Calculated properties

When N4 Sc2 Ta1 Zr1 (space group P2/m) is calculated with SevenNet-0 (machine-learned potential), the formation energy per atom is -1.75 eV atom⁻¹.

When Br1 F2 Na1 Sn1 (space group P2₁/m) is calculated with LDA (remark: doubtful: it includes the strain energy of another functional's geometry), the formation energy per atom is -2.26 eV atom⁻¹.

We ran rev-vdW-DF2 on orthorhombic Bi₂S₃ and found that its formation energy per atom is -0.49 eV atom⁻¹. Experimentally, it has a formation enthalpy of -143.1 kJ/mol (298 K, tabulated standard enthalpy of formation).

When Ni1 W1 (space group Pmma) is calculated with r²SCAN, the formation energy per atom is 0.08 eV atom⁻¹.

When Ni1 Pt1 Ru4 Ta2 (space group P4/mmm) is calculated with LAK (remark: doubtful: it includes the strain energy of another functional's geometry), the formation energy per atom is -0.37 eV atom⁻¹.

We ran mBEEF on C1 Ga2 Sc4 (space group I4/mmm) and found that its formation energy per atom is -0.58 eV atom⁻¹.

We ran r²SCAN on Al2 Hg1 Te4 (space group P-42m) and found that its formation energy per atom is -0.47 eV atom⁻¹.

When CoNi2Ag3Pt6 (space group Pm) is calculated with r²SCAN (remark: doubtful), the formation energy per atom is 0.00 eV atom⁻¹.

We ran r²SCAN on MgHgTe2 (space group Amm2) and found that its formation energy per atom is -0.61 eV atom⁻¹.

When Co1 Pb1 Rh2 (space group I4/mmm) is calculated with PBEsol, the formation energy per atom is 0.14 eV atom⁻¹.

When Hg1 Mg2 S4 Zn1 (space group Cm) is calculated with r²SCAN, the formation energy per atom is -1.11 eV atom⁻¹.

When Ag3 Au1 La1 Si2 (space group Amm2) is calculated with N12 (remark: doubtful: it includes the strain energy of another functional's geometry), the formation energy per atom is -0.45 eV atom⁻¹.

We ran RPA@PBEsol on F6 Mn1 Ti1 (space group R-3) (remark: doubtful: it includes the strain energy of another functional's geometry) and found that its formation energy per atom is -3.16 eV atom⁻¹.

We ran optPBE-vdW on Zr4AgIn3 (space group P4/mmm) and found that its formation energy per atom is -0.24 eV atom⁻¹.

We ran MS2 on Bi6 O12 Te1 (space group R-3) and found that its formation energy per atom is -1.31 eV atom⁻¹.

We ran LDA on Ce2 Cl2 Ge1 (space group P-3m1) (remark: doubtful: it includes the strain energy of another functional's geometry) and found that its formation energy per atom is -1.55 eV atom⁻¹.

We ran PBEsol on TiCoIrPt (space group P4222) and found that its formation energy per atom is -0.31 eV atom⁻¹.

When Al1 Ca1 Co2 Y1 (space group Imm2) is calculated with HSE06 (remark: doubtful: it relaxed to a cell whose proportions differ from the given one's by over 8%), the formation energy per atom is 0.09 eV atom⁻¹.

When Hf4Fe3Zn (space group P4/mmm) is calculated with r²SCAN, the formation energy per atom is -0.14 eV atom⁻¹.

We ran HSE06 on Ga1 In2 P3 (space group Immm) (remark: doubtful: it includes the strain energy of another functional's geometry) and found that its formation energy per atom is 0.03 eV atom⁻¹.

We ran PBEsol on Cd3 Se5 Sn1 Zn1 (space group R3m) and found that its formation energy per atom is -0.45 eV atom⁻¹.

We ran r²SCAN on B1 C3 Ta3 (space group Imm2) and found that its formation energy per atom is -0.20 eV atom⁻¹.

We ran PBEsol+D3 on Bi2S2ICl (space group P3m1) (remark: doubtful: it includes the strain energy of another functional's geometry) and found that its formation energy per atom is -0.66 eV atom⁻¹.

We ran r²SCAN on Co2AgCu (space group P4mm) and found that its formation energy per atom is 0.20 eV atom⁻¹.